With PBEsol, we obtain for AlBInP3 [P3m1, trigonal] a compression modulus of 87 GPa.

With MACE-MPA-0 (machine-learned potential), we obtain for CaHfCu4Al2 [P-6m2] (remark: without LO-TO splitting) a highest Γ-point phonon frequency of 302 cm^-1.

With HSEsol, we obtain for HfAu2Al intermetallic [P6_3/mmc, hexagonal] a D(E) averaged from about 0.2 eV below to about 0.2 eV above E_F of 0.311 states/eV per atom.

Calculations on the tungsten aluminum oxide WAlO4 [C2/m, monoclinic] (ε_biax = +1% in the (001) plane) with PBEsol yield a volume per atom of 10 Å3/atom. In experiments on unstrained WAlO4 (C2/m), the volume is 9.78 Å³/atom (diffraction).

Calculations on RhRu intermetallic [Pm-3m, cubic] (in the RhAl lattice) with r²SCAN yield a D(E) averaged from about 0.2 eV below to about 0.2 eV above E_F of 1.959 states/eV per atom and an average Fermi velocity of 3.283 10⁵ m/s.

Calculations on the zinc indium sulfide Zn5In2S8 [I-4m2, tetragonal] with PET-OMat-S (machine-learned potential) (remark: without LO-TO splitting) yield a highest Γ-point phonon frequency of 325 cm^-1.

With PET-OMat-S (machine-learned potential), we obtain for WCoIr intermetallic [Imm2, orthorhombic] a compression modulus of 277 GPa.

With PBEsol, we obtain for Ta2Ti2GeSi [P4mm] a computed band gap of 0.0 eV.

Calculations on SnCSi [P-3m1] with PBEsol yield a second-order elastic constant C33 of 240.2 GPa, a second-order elastic constant C44 of 51.05 GPa, a ν (Hill average) of 0.261, a v_L (polycrystal) of 6.058 km/s, a speed of sound (shear waves, polycrystal) of 3.447 km/s and a Debye characteristic temperature from elastic data of 441.6 K.

With LDA, we obtain for Zn3Ag intermetallic [Cmmm, orthorhombic] a volume per atom of 14 Å3/atom.

With LDA, we obtain for TiMo2GaC2 [P63/mmc] a D(E) averaged from about 0.4 eV below to about 0.4 eV above E_F of 0.426 states/eV per atom.

Calculations on the sodium iridium selenide NaIrSe2 [P-3m1, trigonal] with LDA yield a heat of formation of -0.6 eV atom⁻¹.

With WC, we obtain for the thallium rubidium mercury telluride TlRbHgTe [F-43m, cubic] a second-order elastic constant C44 of 0.32 GPa, a ν (Hill average) of 0.470 and a median optical transition energy E_med of 2.506 eV.

Calculations on the cadmium mercury zinc selenide CdHgZn2Se4 [P-42m, tetragonal] with SOGGA yield a heat of formation of -0.5 eV atom⁻¹.

With r²SCAN, we obtain for Ru2IrNi2Al5 intermetallic [P4mm, tetragonal] a unit-cell parameter a of 2.974 Å, a unit-cell edge length c of 14.39 Å, a volumetric mass density of 8.439 g/cm^3, a ⟨d_NN⟩ of 2.523 Å, a shortest Al nearest-neighbour distance of 2.483 Å and a longest center-to-vertex distance in the Al coordination polyhedron of 3.044 Å.

With HSE06, we obtain for the barium strontium tin germanide BaSr3SnGe3 [Pmm2, orthorhombic] a D(E) averaged from about 0.2 eV below to about 0.2 eV above E_F of 0.270 states/eV per atom, a G_H of 25.92 GPa, a Hill Young's modulus E_H of 62.95 GPa, a ν (Hill average) of 0.214, a v_L (polycrystal) of 3.842 km/s and a speed of sound (shear waves, polycrystal) of 2.317 km/s.

With PET-OMAD-S (machine-learned potential), we obtain for Ba3PtN [Pm-3m] a heat of formation of -0.3 eV atom⁻¹.

With B3LYP, we obtain for the potassium copper arsenide K3Cu3As2 [R-3m, rhombohedral] a computed direct gap E_g,dir of 2.636 eV.

Calculations on Ti2Cu intermetallic [Fmmm, orthorhombic] with MACE-MPA-0 (machine-learned potential) yield a maximum zone-centre vibrational frequency of the computational cell of 283.8 cm^-1.

With PBEsol, we obtain for Ba2LaRuO6 [P-1] (+0.5% biaxial strain in the (100) plane) (remark: not the ground state) a net magnetization of 0.3 μ_B/atom.

With MACE-MPA-0 (machine-learned potential), we obtain for TiMn2Ga [Fm-3m] (+1.2% biaxial strain in the (001) plane) (remark: without LO-TO splitting) a highest Γ-point phonon frequency of 242 cm^-1.

With PBEsol, we obtain for the sodium scandium selenide NaScSe2 [P-3m1, trigonal] a heat of formation of -1.6 eV atom⁻¹.

Calculations on kesterite Cu2GeS4Zn [I-4, tetragonal] (ε_biax = +3% in the (110) plane) with HSE06 (remark: without LO-TO splitting) yield a highest Γ-point phonon frequency of 370 cm^-1.

Calculations on Nb4Cu intermetallic [C2/m, monoclinic] with HSE06 yield a heat of formation of 0.1 eV atom⁻¹.